First-principles data

* Cs4Sn3PbSb4 (P3m1, #156): HSE06 ρ 5.209 g/cm^3, average nearest-neighbour interatomic distance 3.224 Å, lattice parameter a 9.102 Å, cell parameter along the c axis 7.030 Å, average distance d_avg from Sn to the 3 nearest atoms 2.941 Å, average distance d_avg from Pb to the 3 nearest atoms 3.011 Å
* LiNbPtCd (F-43m, #216): r²SCAN ρ 10.57 g/cm^3, average nearest-neighbour interatomic distance 2.749 Å, lattice parameter a 6.349 Å, average nearest-neighbor distance at the 8-coordinate Cd site 2.749 Å
* MgAlGaSnAs4 (I-4): HSE06 ρ 4.449 g/cm^3, average nearest-neighbour interatomic distance 2.510 Å, lattice parameter a 5.855 Å, cell parameter along the c axis 11.75 Å, average distance d_avg from Ga to the 4 nearest atoms 2.486 Å, average distance d_avg from Al to the 4 nearest atoms 2.480 Å
* Hg2Mg3ZnS4Se2 (Pm, #6): HSE06 ρ 4.685 g/cm^3, average nearest-neighbour interatomic distance 2.480 Å, lattice parameter a 7.110 Å, unit cell dimension b 4.100 Å, cell parameter along the c axis 10.31 Å, β angle of the conventional unit cell 103.3 deg
* Mg2SiGeO6 (C2/m, #12): r²SCAN ρ 4.738 g/cm^3, average nearest-neighbour interatomic distance 1.871 Å, lattice parameter a 9.211 Å, unit cell dimension b 2.748 Å, cell parameter along the c axis 6.795 Å, β angle of the conventional unit cell 91.41 deg
* SrRuRhSi2 (I-4m2, #119): r²SCAN ρ 6.370 g/cm^3, average nearest-neighbour interatomic distance 2.556 Å, lattice parameter a 4.179 Å, cell parameter along the c axis 10.38 Å, average nearest-neighbor distance at the 4-coordinate Rh site 2.369 Å
* HfFe5 (F-43m, #216), +1.2% uniaxial strain parallel to [110]: r²SCAN ρ 9.452 g/cm^3, average nearest-neighbour interatomic distance 2.546 Å, minimum first-shell distance around Fe 2.408 Å, longest center-to-vertex distance in the Fe coordination polyhedron 2.978 Å, mean lateral strain ε_lat -0.301 %
* VZnAl2 (I-4m2, #119): r²SCAN ρ 4.989 g/cm^3, average nearest-neighbour interatomic distance 2.592 Å, lattice parameter a 3.666 Å, cell parameter along the c axis 8.435 Å, average nearest-neighbor distance at the 12-coordinate V site 2.727 Å
* Pb3Mg2S3Se2 (R3m, #160): HSE06 ρ 6.385 g/cm^3, average nearest-neighbour interatomic distance 2.814 Å, lattice parameter a 4.052 Å, cell parameter along the c axis 50.73 Å, average nearest-neighbor distance at the 6-coordinate Mg site 2.742 Å
* LaAgSb2 (P4/nmm, #129): r²SCAN ρ 7.568 g/cm^3, average nearest-neighbour interatomic distance 3.040 Å, lattice parameter a 4.403 Å, cell parameter along the c axis 11.10 Å, average nearest-neighbor distance at the 4-coordinate Ag site 2.880 Å; vs expt.: a = 4.391, c = 10.848 Å (tetragonal ZrCuSi2-type, powder XRD)
* InGaBAlP4 (Pm, #6): r²SCAN ρ 3.725 g/cm^3, average nearest-neighbour interatomic distance 2.205 Å, lattice parameter a 6.561 Å, unit cell dimension b 3.766 Å, cell parameter along the c axis 6.650 Å, β angle of the conventional unit cell 110.0 deg
* Ru5PtAl6 (C2/m, #12): r²SCAN ρ 8.944 g/cm^3, average nearest-neighbour interatomic distance 2.566 Å, lattice parameter a 8.452 Å, unit cell dimension b 5.974 Å, cell parameter along the c axis 6.687 Å, β angle of the conventional unit cell 108.5 deg
* BaGa4Ge3 (P4/mmm): r²SCAN ρ 6.027 g/cm^3, average nearest-neighbour interatomic distance 2.693 Å, lattice parameter a 4.895 Å, cell parameter along the c axis 7.292 Å, avg. 1NN shell distance (Ge site) 2.703 Å
* Rh3Ir (Pm-3m, #221), -1.5% uniaxial strain parallel to [001]: r²SCAN ρ 15.12 g/cm^3, average nearest-neighbour interatomic distance 2.680 Å, minimum first-shell distance around Ir 2.680 Å, longest center-to-vertex distance in the Ir coordination polyhedron 2.707 Å, mean lateral strain ε_lat 0.471 %
* Pb2Ge3C (Cm, #8): r²SCAN ρ 7.428 g/cm^3, average nearest-neighbour interatomic distance 2.269 Å, lattice parameter a 13.43 Å, unit cell dimension b 4.049 Å, cell parameter along the c axis 5.846 Å, β angle of the conventional unit cell 115.0 deg
* BaC2 (C2/m, #12): r²SCAN ρ 3.817 g/cm^3, average nearest-neighbour interatomic distance 1.822 Å, lattice parameter a 8.088 Å, unit cell dimension b 4.401 Å, cell parameter along the c axis 8.304 Å, β angle of the conventional unit cell 108.2 deg; vs expt.: BaC2 (I4/mmm): density 3.9 g/cm³ (X-ray density)
* InGa4N5 (R3m, #160): r²SCAN ρ 6.323 g/cm^3, average nearest-neighbour interatomic distance 1.956 Å, lattice parameter a 3.246 Å, cell parameter along the c axis 40.05 Å, average nearest-neighbor distance at the 4-coordinate N site 1.995 Å
* BaSrAg4S4 (C2/m, #12): HSE06 ρ 5.575 g/cm^3, average nearest-neighbour interatomic distance 2.734 Å, lattice parameter a 16.11 Å, unit cell dimension b 4.352 Å, cell parameter along the c axis 7.542 Å, β angle of the conventional unit cell 117.9 deg
* Tl2HfBr6 (C2/m, #12): HSE06 ρ 5.575 g/cm^3, average nearest-neighbour interatomic distance 2.797 Å, lattice parameter a 13.14 Å, unit cell dimension b 7.580 Å, cell parameter along the c axis 7.795 Å, β angle of the conventional unit cell 125.1 deg
* RhAs (P6_3/mmc, #194): r²SCAN ρ 9.152 g/cm^3, average nearest-neighbour interatomic distance 2.532 Å, lattice parameter a 3.691 Å, cell parameter along the c axis 5.469 Å, average nearest-neighbor distance at the 6-coordinate As site 2.532 Å; vs expt.: RhAs (cherepanovite, Pnma): density 9.72 g/cm³
* Ca4Zn3CdSi4 (Imm2): r²SCAN ρ 3.705 g/cm^3, average nearest-neighbour interatomic distance 2.681 Å, lattice parameter a 4.258 Å, unit cell dimension b 16.53 Å, cell parameter along the c axis 7.402 Å, average distance d_avg from Zn to the 3 nearest atoms 2.442 Å
* V2Pt3Ir3 (P-6m2, #187): r²SCAN ρ 18.51 g/cm^3, average nearest-neighbour interatomic distance 2.686 Å, lattice parameter a 5.479 Å, cell parameter along the c axis 4.360 Å, average nearest-neighbor distance at the 12-coordinate Pt site 2.718 Å
* Cu2CrInO4 (C2/m, #12): PBEsol (remark: not the ground state) ρ 6.124 g/cm^3, average nearest-neighbour interatomic distance 1.884 Å, lattice parameter a 5.418 Å, unit cell dimension b 3.140 Å, cell parameter along the c axis 11.41 Å, β angle of the conventional unit cell 90.08 deg
* Ca4Au2BiP (P2/m, #10): r²SCAN ρ 6.648 g/cm^3, average nearest-neighbour interatomic distance 3.151 Å, lattice parameter a 5.182 Å, unit cell dimension b 5.183 Å, cell parameter along the c axis 7.386 Å, β angle of the conventional unit cell 90.02 deg
* Cs2AgInCl6 double perovskite (Fm-3m): r²SCAN ρ 4.002 g/cm^3, average nearest-neighbour interatomic distance 2.793 Å, lattice parameter a 10.52 Å, average distance d_avg from Cs to the 12 nearest atoms 3.720 Å; vs expt.: a = 10.481 Å (cubic double perovskite (elpasolite), powder XRD)
* LiCaN (Pnma, #62): r²SCAN ρ 2.372 g/cm^3, average nearest-neighbour interatomic distance 2.195 Å, lattice parameter a 8.491 Å, unit cell dimension b 3.649 Å, cell parameter along the c axis 5.515 Å, average nearest-neighbor distance at the 4-coordinate Ca site 2.466 Å; vs expt.: a = 8.471, b = 3.676, c = 5.537 Å (single crystal, single-crystal diffraction, on the paper's own axes)
* Ga2SbTeSe3 (Cm, #8): r²SCAN ρ 5.276 g/cm^3, average nearest-neighbour interatomic distance 2.519 Å, lattice parameter a 10.67 Å, unit cell dimension b 6.458 Å, cell parameter along the c axis 7.617 Å, β angle of the conventional unit cell 131.4 deg
* SnNb2GaSb2 (P-4m2): r²SCAN ρ 8.376 g/cm^3, average nearest-neighbour interatomic distance 2.830 Å, lattice parameter a 3.808 Å, cell parameter along the c axis 8.445 Å, average nearest-neighbor distance at the 8-coordinate Sn site 2.793 Å
* GaAl2P3 (Immm, #71): r²SCAN ρ 3.663 g/cm^3, average nearest-neighbour interatomic distance 2.522 Å, lattice parameter a 3.594 Å, unit cell dimension b 5.061 Å, cell parameter along the c axis 10.80 Å, average nearest-neighbor distance at the 6-coordinate P site 2.539 Å
* LiAgGa2Se3Te (P1, #1): r²SCAN ρ 5.026 g/cm^3, average nearest-neighbour interatomic distance 2.492 Å, lattice parameter a 5.988 Å, unit cell dimension b 6.124 Å, cell parameter along the c axis 6.961 Å, average nearest-neighbor distance at the 4-coordinate Ga site 2.473 Å
* NaLiZnGeSe4 (Pc): PBEsol ρ 3.984 g/cm^3, average nearest-neighbour interatomic distance 2.445 Å, lattice parameter a 6.670 Å, unit cell dimension b 7.019 Å, cell parameter along the c axis 10.88 Å, β angle of the conventional unit cell 127.6 deg
* Ta4Nb2MoW5 (I4mm, #107): r²SCAN ρ 15.88 g/cm^3, average nearest-neighbour interatomic distance 2.789 Å, lattice parameter a 4.562 Å, cell parameter along the c axis 19.34 Å, average distance d_avg from Mo to the 8 nearest atoms 2.791 Å, average distance d_avg from W to the 8 nearest atoms 2.793 Å